Simulation summary

| Crystal | Space group | Case | Theory | Volume [Å³/atom] | experimental value |
|---|---|---|---|---|---|
| Sr$_2$TiTaO$_6$ | #123 | - | DFT-PBE | 12.9 | - |
| AgAuTe | #70 | - | PBE+D3(BJ) | 26.2 | - |
| H4NF | P63mc | - | DFT-PBE | 10.4 | volume 10.17 Å³/atom (diffraction) |
| CdHg$_4$S$_5$ | #160 | biaxial ε$_∥$ = -0.8%, (0001) plane | Stillinger-Weber (force field) | 24.8 | - |